| compound | symmetry | case | theory | remark | result | observed |
|---|---|---|---|---|---|---|
| MnFe2Co3 | P4/mmm | - | DFT (LDA) | - | density of states within about 0.2 eV of the Fermi level 0.340 states/eV per atom; spin polarisation near the Fermi level 17.49 %; largest spin moment on one atom 3.336 μB | - |
| Cu3In | P63/mmc | - | MS-B86bl | - | density of states within about 0.2 eV of the Fermi level 0.306 states/eV per atom | - |
| ordered Hf0.5Ti0.5N | Pmma | - | r2SCAN+SOC | - | density of states within about 0.2 eV of the Fermi level 0.328 states/eV per atom | - |
| iron monoboride (FeB) | Cmcm | - | rVV10+SOC | - | density of states within about 0.2 eV of the Fermi level 0.755 states/eV per atom; largest spin moment on one atom 1.494 μB; largest orbital moment on one atom, in size 0.026 μB | FeB (Pnma): ordered moment = 1.1 μB (for Fe, 4 K, magnetisation) |
| MoRh6Sn | P4/mmm | constrained to the MoRh6Ga lattice | DFT-PBEsol | - | density of states within about 0.2 eV of the Fermi level 0.617 states/eV per atom | - |
| BaAu3Si | R3m | - | DFT (r2SCAN) | - | density of states within about 0.2 eV of the Fermi level 0.296 states/eV per atom | - |
| CaPtCu4 | P-6m2 | - | SCAN | - | density of states within about 0.2 eV of the Fermi level 0.278 states/eV per atom | - |
| WRuAg2 | Cmcm | - | BLYP | - | density of states within about 0.2 eV of the Fermi level 0.574 states/eV per atom | - |
| Hf4GeC2P | P-6m2 | - | r2SCAN-L | - | density of states within about 0.2 eV of the Fermi level 0.305 states/eV per atom | - |
| SrPdCu4 | P-6m2 | - | DFT-PBEsol | - | density of states within about 0.2 eV of the Fermi level 0.285 states/eV per atom; shear modulus (Hill average) 44.60 GPa; Young's modulus (Hill average) 117.2 GPa; elastic constant C11 148.3 GPa; elastic constant C12 70.51 GPa; elastic constant C13 78.07 GPa | - |
| TiTa4Mo | C2/m | -1.5% uniaxial strain along [100] | DFT-PBEsol | - | density of states within about 0.2 eV of the Fermi level 1.306 states/eV per atom; energy relative to the unstrained cell 2.017 meV/atom; uniaxial stress, positive in tension -2.542 GPa | - |
| BaRuAs | P4/nmm | - | LDA+SOC | - | density of states within about 0.2 eV of the Fermi level 0.686 states/eV per atom | - |
| Ba2RhPd | R3m | - | r2SCAN+rVV10 | - | density of states within about 0.2 eV of the Fermi level 0.558 states/eV per atom; mean Fermi velocity 3.011 10⁵ m/s | - |
| Ca2LaNi | P4mm | - | DFT-PBEsol | - | density of states within about 0.2 eV of the Fermi level 0.981 states/eV per atom; mean Fermi velocity 2.444 10⁵ m/s; shear modulus (Hill average) 13.23 GPa; Young's modulus (Hill average) 34.69 GPa; elastic constant C11 71.56 GPa; elastic constant C12 12.12 GPa | - |
| Ti2S | P63/mmc | - | HISS | - | density of states within about 0.2 eV of the Fermi level 0.384 states/eV per atom | - |
| AgCuIn2 | Amm2 | - | hybrid DFT (HSE06) | doubtful: the k-mesh, or the interpolation on it, may be too coarse | density of states within about 0.2 eV of the Fermi level 0.293 states/eV per atom; mean Fermi velocity 11.62 10⁵ m/s | - |
| Ti3Ir2Ge3 | P-62m | - | hybrid DFT (HSE06) | - | density of states within about 0.2 eV of the Fermi level 0.566 states/eV per atom | - |
| AISe (AgInSe2) | P3m1 | - | r2SCAN+SOC | - | density of states within about 0.2 eV of the Fermi level 0.159 states/eV per atom | - |
| Ta5Ru | C2/m | - | r2SCAN+D3(BJ)+SOC | - | density of states within about 0.2 eV of the Fermi level 0.677 states/eV per atom | - |
| ordered In1.5Al0.5Se3 | R3 | - | rev-vdW-DF2 | - | density of states within about 0.2 eV of the Fermi level 0.125 states/eV per atom | - |
| ScTiFe4 | F-43m | - | AM05+SOC | doubtful | density of states within about 0.2 eV of the Fermi level 0.757 states/eV per atom; largest spin moment on one atom 1.920 μB; largest orbital moment on one atom, in size 0.040 μB | - |
| strontium digermanide (SrGe2) | I4_1/amd | - | hybrid DFT (HSE06) | - | density of states within about 0.2 eV of the Fermi level 0.320 states/eV per atom | - |
| Sc2TeSe | P-6m2 | +4.5% uniaxial strain along [0001], other dimensions held | DFT (LDA) | - | density of states within about 0.2 eV of the Fermi level 0.844 states/eV per atom; mean Fermi velocity 2.866 10⁵ m/s; energy relative to the unstrained cell 19.34 meV/atom; uniaxial stress, positive in tension 5.777 GPa | - |
| MnCo | Pmma | at a pressure of 8 GPa | optB86b-vdW | - | density of states within about 0.2 eV of the Fermi level 0.970 states/eV per atom; mean Fermi velocity 2.844 10⁵ m/s | - |